| formula | symmetry | case | functional | remark | result | experiment |
|---|---|---|---|---|---|---|
| Zn3BeSTe3 | R3m, rhombohedral | - | HSE06 | - | calculated direct band gap 2.272 eV | - |
| intermetallic Ta2W5 | I4/mmm, tetragonal | - | HISS | - | calculated Eg 0.00 eV | - |
| NaInW2O8 | P-3m1 | - | HSE06 | - | calculated direct band gap 6.279 eV | - |
| strontium hexafluorotitanate | Fm-3m, cubic | - | LDA | - | calculated direct band gap 4.809 eV | - |
| SnSiGe2 | R3m, rhombohedral | biaxial ε∥ = -1.5%, (0001) plane | GAM | - | DOS within ~0.2 eV of EF 0.049 states/eV per atom; energy difference ΔE with respect to the unstrained lattice 5.459 meV atom⁻¹; average in-plane stress (tensile positive) -2.023 GPa | - |
| CdRb2F2I2 | I4/mmm, tetragonal | - | PBEsol | without LO-TO splitting | ω_max(Γ) 201 cm^-1 | - |
| Cd2K2OSe2 | C2/m, monoclinic | biaxial ε∥ = +3%, (010) plane | PBEsol | without LO-TO splitting | ω_max(Γ) 533 cm^-1 | - |
| In2CdSiO6 | R-3, rhombohedral | - | M06 | - | calculated direct band gap 3.503 eV | - |
| barium iron oxide BaFeO3 | Pm-3m, cubic | biaxial ε∥ = -2.25%, (001) plane | LDA+U | - | mean atomic volume 11.4 A^3/atom | unstrained BaFeO3 (R3m): volume = 13.08 Å³/atom (293 K, diffraction) |
| Al2PAsO8 | Cmmm | - | r2SCAN | - | directional harmonic mean hole mass ⟨1/mh*⟩⁻¹ 1.328 m_0 | - |
| intermetallic Ta3W2Co | P4/mmm, tetragonal | - | r²SCAN+rVV10 | - | DOS within ~0.2 eV of EF 0.749 states/eV per atom | - |
| intermetallic LaScNi2Sn2 | P-3m1, trigonal | - | OFR2 | - | mean atomic volume 20.5 A^3/atom | - |
| Ga4TeS3 | P3m1, trigonal | biaxial ε∥ = -1.5%, (0001) plane | r²SCAN+D3(BJ) | - | cell length a 3.655 angstrom; calculated density 4.509 g/cc; mean nearest-neighbor separation 2.384 angstrom; smallest first-neighbour distance of gallium 2.347 angstrom; maximum first-shell bond length around gallium 2.557 angstrom | - |
| YCO | C2/m | on the lattice of LaCO | DD-RSH-CAM | - | calculated Eg 5.59 eV | - |
| SiGe4C | P3m1 | at 6 GPa | vdW-DF3-opt2 | - | DOS within ~0.2 eV of EF 0.097 states/eV per atom | - |
| indium aluminum phosphide InAlP2 | I-42d, tetragonal | biaxial ε∥ = +1.5%, (001) plane | PET-OMat-S (machine-learned potential) | without LO-TO splitting | ω_max(Γ) 417 cm^-1 | - |
| YAuS2 | P2/m | - | PBEsol | without LO-TO splitting | ω_max(Γ) 339 cm^-1 | - |
| In4SeS3 | Pm | - | vdW-DF-C09 | - | mean atomic volume 27.1 A^3/atom | - |
| K2Na2SSe | P4mm | - | r²SCAN+SOC | - | mean atomic volume 27.3 A^3/atom | - |
| As2Te5 | C2/m, monoclinic | - | HSE06+D3(BJ) | - | calculated Eg 0.00 eV | - |
| TaNb2W3 | P4/mmm | - | PBEsol | without LO-TO splitting | ω_max(Γ) 250 cm^-1 | - |
| Sc4SrBaS4Se4 | C222, orthorhombic | - | HSE06 | - | calculated Eg 3.26 eV | - |
| Ti3AlC | Pm-3m | +1.5% uniaxial strain along [110] | SevenNet-l3i5 (machine-learned potential) | - | mean atomic volume 14.7 A^3/atom | - |
| MnAgCuSiTe4 | I-4, tetragonal | in the CuAgHgSiTe4 lattice | r2SCAN | - | calculated Eg 0.58 eV | - |
| intermetallic Sc2Mg | Cmcm, orthorhombic | - | mBEEF | - | DOS within ~0.4 eV of EF 1.176 states/eV per atom | - |
| NbTa5C2N4 | Amm2, orthorhombic | - | PBEsol | - | bulk elastic modulus 310 GPa | - |
| intermetallic NbMo2W | Ama2, orthorhombic | - | PET-OMat-S (machine-learned potential) | - | polycrystalline shear wave velocity 2.585 km s⁻¹; Debye characteristic temperature from elastic data 338.1 K | - |
| chromium nitride Cr3N | P6_322, hexagonal | biaxial ε∥ = -3%, (0001) plane | r²SCAN+rVV10 | - | mean atomic volume 9.6 A^3/atom | - |
| HfCdNa2Se2Te2 | Fmm2, orthorhombic | - | r²SCAN+D3(BJ) | - | ΔEf -0.98 eV atom⁻¹ | - |
| GeSi8C | R3m | - | PET-OMat-S (machine-learned potential) | - | Voigt–Reuss–Hill shear modulus 56.68 GPa; VRH Young's modulus 140.4 GPa; c11 157.4 GPa; c12 51.19 GPa; c13 46.27 GPa; c33 207.2 GPa | - |
| RhNi4Al5 | P4/mmm | - | PET-OMat-S (machine-learned potential) | - | c44 115.7 GPa; Hill-averaged Poisson ratio 0.295; longitudinal wave velocity of the polycrystalline aggregate 6.481 km s⁻¹; polycrystalline shear wave velocity 3.492 km s⁻¹; Debye characteristic temperature from elastic data 502.2 K | - |
| In5P2Sb3 | I-4m2, tetragonal | - | HSE06 | - | ΔEf -0.22 eV atom⁻¹ | - |